First-principles data

Na2ZnCoO4 (P2/c) was studied in HSE, where its calculated minimum direct band gap equals 2.65 eV. bismuth titanate (Bi₄Ti₃O₁₂) (Pc, monoclinic) was studied in HSE, where its calculated minimum direct band gap equals 3.98 eV and its calculated band gap including spin-orbit coupling equals 3.42 eV. When Bi4Ti3O12 (phase not stated) is measured, the band gap is 2.9 eV (photocatalyst sample). InGa₂AlAs₄ (I-42m, tetragonal) was studied in HSE, where its calculated minimum direct band gap equals 1.41 eV. copper aluminum disulfide (CuAlS₂) (Pna2₁, orthorhombic) was studied in HSE, where its calculated minimum direct band gap equals 3.34 eV. Experiment gives CuAlS2 (I-42d) a band gap of 3.45 eV. chalcopyrite In₀.₅Ga₀.₅P was studied in r2SCAN+rVV10, where its calculated minimum direct band gap equals 1.61 eV. When In0.5Ga0.5P (alloy, F-43m) is measured, the band gap is 1.9 eV (295 K). Within HSE, Ba3Zr2S7 (Cmcm) is found to have a calculated minimum direct band gap of 1.76 eV. In experiments on Ba3Zr2S7 (P42/mnm), the band gap is 1.28 eV (single crystal, 295 K, photoluminescence peak). SmTiO₂N (Pc, monoclinic) was studied in r2SCANh (remark: 4f levels left out), where its calculated minimum direct band gap equals 2.90 eV. AlSi₂As (I-42d, tetragonal) was studied in HSE, where its calculated minimum direct band gap equals 1.25 eV and its calculated band gap including spin-orbit coupling equals 1.01 eV. AlGeTe (R-3m) was studied in HSE, where its calculated minimum direct band gap equals 1.11 eV and its calculated band gap including spin-orbit coupling equals 1.03 eV. Within HSE, 1T-platinum disulfide is found to have a calculated minimum direct band gap of 1.61 eV and a calculated band gap including spin-orbit coupling of 1.30 eV. Experiment gives PtS2 (P-3m1) a band gap of 0.7 eV (powder, quoted from Hulliger). SrNd2Ga2O7 (Cmcm) was studied in r²SCAN (remark: 4f levels left out), where its calculated minimum direct band gap equals 4.50 eV. Within HSE, MgAl₂N₂ (P6₃/mmc, hexagonal) is found to have a calculated minimum direct band gap of 1.97 eV. CuZn₂AlS₄ (P-42m, tetragonal) was studied in HSE, where its calculated minimum direct band gap equals 2.79 eV, its ρ equals 3.76 g/cm3 and its signed distance to the hull of all other phases (positive above) equals 9 meV/atom. Within HSE, CsSnTe₂ (C2/m, monoclinic) is found to have a calculated minimum direct band gap of 1.26 eV. NaMnW₂O₈ (P-1, triclinic) was studied in HSE, where its calculated minimum direct band gap equals 2.95 eV. Within r²SCAN, ZnFeCr₄O₈ (F-43m, cubic) is found to have a calculated minimum direct band gap of 0.52 eV.